Calculations on ZnBe$_{2}$Se$_{3}$ (space group Cc, No. 9) with r2SCAN+rVV10 yield a volume of 18.7 Å³ per atom.
With the study of adsorption in HSE06 (starting from r2SCAN's structures), we obtain for the (010) facet of Hf$_{2}$TiN$_{2}$ (space group C2/m, No. 12) an adsorption energy of H by HSE06 of -0.98 eV.
With r2SCAN+U, we obtain for MgW$_{2}$O$_{6}$ (space group Pmn2$_{1}$, No. 31) a bulk modulus of 141 GPa.
Calculations on the (01$\bar{1}$1) facet of Ir$_{2}$Pt (space group P$\bar{3}$m1, No. 164) with r²SCAN yield a work function of 5.58 eV.
With r2SCAN+rVV10, averaged at 300 K, we obtain for BaSbO$_{2}$Cl (space group Cmcm, No. 63) a mean hole mass of 3.12 mₑ.
Calculations on PdPt$_{2}$Bi$_{2}$ (space group R$\bar{3}$m, No. 166) with r2SCAN+rVV10 yield a formation energy of -0.23 eV per atom.
Calculations on PdN$_{6}$O$_{14}$ (space group P2$_{1}$/c, No. 14) with HSE yield a calculated band gap of 2.08 eV.
Calculations on Ca$_{6}$Bi$_{3}$O$_{2}$ (space group I4/mmm, No. 139) with r2SCAN+rVV10 yield a bulk modulus of 50 GPa.
With r²SCAN, we obtain for the (10$\bar{1}$1) facet of Rb$_{2}$Pt(IO$_{3}$)$_{6}$ (space group R$\bar{3}$, No. 148) an adsorption energy of H2O on a metal or metalloid ion of -0.78 eV, an adsorption energy of CO on a metal or metalloid ion of -0.18 eV and an adsorption energy of CO on a metal or metalloid ion less that of H2O of 0.60 eV.
With r²SCAN, we obtain for the neutral S vacancy (V_S) in AuPtAsS2 (space group Cmc21, #36) (S-rich growth conditions) a formation energy of 1.06 eV.
Calculations on Ta$_{4}$Cr$_{3}$ (space group P6/mmm, No. 191) with r²SCAN yield a density of 13.51 g/cm³, an energy above competing phases of 71 meV/atom, a cohesive energy of 5.98 eV/atom and a states at Fermi level of 0.71 per eV per atom.
Calculations on CaZn$_{2}$F$_{6}$ (space group P$\bar{3}$1m, No. 162) with a hybrid's calculation of manganese's light (HSE06 ΔSCF on r2SCAN+U's structure, scaled to measurement) yield an energy of Mn²⁺'s emission of 2.085 eV.